Computed values

formula	method	average volume per atom [Å^3/atom]	expt.
L12 Ag3Mg	CHGNet 0.3.0 (machine-learned potential)	18.1	volume 17.34 Å³/atom (diffraction)